Calculated properties

PET-OMat-S (machine-learned potential) gives orthorhombic Si₃Ni₂ (Immm) (in the unit cell of Al₃Ni₂) (remark: without LO-TO splitting) a highest-frequency Γ mode without LO–TO splitting of 270 1/cm. GGA-PBEsol predicts that CsNa2Sb (R3m) (remark: without LO-TO splitting) has a highest-frequency Γ mode without LO–TO splitting of 190 1/cm. HSEsol predicts that MgLaAg2Al (I-4m2) (on the lattice of MgLaCu2Al) (remark: without LO-TO splitting) has a highest-frequency Γ mode without LO–TO splitting of 326 1/cm. PET-MAD-S 1.6 (machine-learned potential) predicts that trigonal BaInBi (P3m1) (remark: without LO-TO splitting) has a highest-frequency Γ mode without LO–TO splitting of 117 1/cm. r²SCAN gives Zn2Hg2SeTe3 (P3m1) (-2.4% biaxial strain in the (10-10) plane) (remark: without LO-TO splitting) a highest-frequency Γ mode without LO–TO splitting of 194 1/cm. GGA-PBEsol gives rhombohedral Pb₃Sn₂SeTe₄ (R-3m) (remark: without LO-TO splitting) a highest-frequency Γ mode without LO–TO splitting of 136 1/cm. GGA-PBEsol predicts that cubic CsRbKSb (F-43m) (remark: without LO-TO splitting) has a highest-frequency Γ mode without LO–TO splitting of 100 1/cm. vdW-DF2 predicts that rhombohedral CsLi₂As (R-3m) (remark: without LO-TO splitting) has a highest-frequency Γ mode without LO–TO splitting of 399 1/cm. GGA-PBEsol predicts that orthorhombic W₂TaAl₃ (Cmmm) (remark: without LO-TO splitting) has a highest-frequency Γ mode without LO–TO splitting of 345 1/cm. r²SCAN predicts that orthorhombic MoCoRh₅Pb (Pmmm) (in the unit cell of MoCoRh₅Ga) (remark: without LO-TO splitting) has a highest-frequency Γ mode without LO–TO splitting of 282 1/cm. optB88-vdW predicts that trigonal Sn₂HfS₂Se₄ (P3m1) (remark: without LO-TO splitting) has a highest-frequency Γ mode without LO–TO splitting of 303 1/cm. PET-MAD-S 1.6 (machine-learned potential) predicts that hexagonal Zr₂N₂Te (P6₃/mmc) (biaxially strained by -1% in the (0001) plane) (remark: without LO-TO splitting) has a highest-frequency Γ mode without LO–TO splitting of 586 1/cm. rVV10 gives Pd2PtSn (P4/mmm) (-3% biaxial strain in the (001) plane) (remark: without LO-TO splitting) a highest-frequency Γ mode without LO–TO splitting of 207 1/cm. r2SCAN+D3(BJ) gives monoclinic AuPS₂ (Cm) (+2.4% axial strain along [001] at fixed cross-section) (remark: without LO-TO splitting) a highest-frequency Γ mode without LO–TO splitting of 675 1/cm. r²SCAN predicts that tetragonal HfIn₂Tl (I-4m2) (remark: without LO-TO splitting) has a highest-frequency Γ mode without LO–TO splitting of 149 1/cm. PET-OMat-S (machine-learned potential) gives tetragonal MgIn₂SnN₄ (I-42m) (in the unit cell of MgGa₂SnN₄) (remark: without LO-TO splitting) a highest-frequency Γ mode without LO–TO splitting of 715 1/cm. GGA-PBEsol predicts that monoclinic LuSbO₄ (C2/m) (remark: without LO-TO splitting) has a highest-frequency Γ mode without LO–TO splitting of 824 1/cm. GGA-PBEsol gives monoclinic Cs₂Te₅ (C2/m) (remark: without LO-TO splitting) a highest-frequency Γ mode without LO–TO splitting of 150 1/cm. PET-OMAD-S (machine-learned potential) gives monoclinic ordered ZnGeP₁.₅Sb₀.₅ (C2) (remark: without LO-TO splitting) a highest-frequency Γ mode without LO–TO splitting of 365 1/cm. GGA-PBEsol gives SnGe12Si3 (P3m1) (+3% biaxial strain in the (0001) plane) (remark: without LO-TO splitting) a highest-frequency Γ mode without LO–TO splitting of 375 1/cm. GGA-PBEsol gives cubic barium silicide (BaSi₂) (P4₃32) (biaxially strained by -2% in the (111) plane) (remark: without LO-TO splitting) a highest-frequency Γ mode without LO–TO splitting of 400 1/cm. In experiments on BaSi2 (orthorhombic, Pnma), the highest zone-centre phonon is 486 cm⁻¹ (film, Raman microscopy). r²SCAN predicts that tetragonal ordered Mg₂.₅Cd₀.₅Pt₂Au (I4/mmm) (at 10 GPa) (remark: without LO-TO splitting) has a highest-frequency Γ mode without LO–TO splitting of 350 1/cm. GGA-PBEsol predicts that tetragonal Co₅Al₄Ge (P4/mmm) (+1% [001] uniaxial strain) (remark: without LO-TO splitting) has a highest-frequency Γ mode without LO–TO splitting of 402 1/cm. GGA-PBEsol predicts that L12 TaCo₃ (biaxially strained by +1.6% in the (111) plane) (remark: without LO-TO splitting) has a highest-frequency Γ mode without LO–TO splitting of 264 1/cm. MACE-MPA-0 (machine-learned potential) gives MgPt6Sn (P4/mmm) (remark: without LO-TO splitting) a highest-frequency Γ mode without LO–TO splitting of 266 1/cm. PET-OMAD-S (machine-learned potential) predicts that rhombohedral ordered In₀.₄Al₀.₆As₀.₂Sb₀.₈ (R3m) (remark: without LO-TO splitting) has a highest-frequency Γ mode without LO–TO splitting of 322 1/cm. HISS gives orthorhombic MgPd₅ (Cmmm) (remark: without LO-TO splitting) a highest-frequency Γ mode without LO–TO splitting of 251 1/cm. GGA-PBEsol gives monoclinic ordered In₀.₇₅Ga₀.₂₅P₀.₂₅Sb₀.₇₅ (Pm) (+3% shear deformation between [001] and [010]) (remark: without LO-TO splitting) a highest-frequency Γ mode without LO–TO splitting of 283 1/cm. AM05+SOC gives cubic IrGa₂ (Fm-3m) (remark: without LO-TO splitting) a highest-frequency Γ mode without LO–TO splitting of 189 1/cm. GFN1-xTB (tight binding) gives zincblende Si₀.₅Ge₀.₅ (remark: without LO-TO splitting) a highest-frequency Γ mode without LO–TO splitting of 332 1/cm. As measured, Si0.5Ge0.5 (diamond-type random alloy, Fd-3m) has a highest zone-centre phonon of 490 cm⁻¹ (film, 300 K, Raman scattering). HSE06 gives orthorhombic potassium metagallate (KGaO₂) (Pna2₁) (in the unit cell of KAlO₂) (remark: without LO-TO splitting) a highest-frequency Γ mode without LO–TO splitting of 834 1/cm. EAM (force field) gives MoSi2-type Zr2Pd (I4/mmm) (remark: without LO-TO splitting) a highest-frequency Γ mode without LO–TO splitting of 182 1/cm.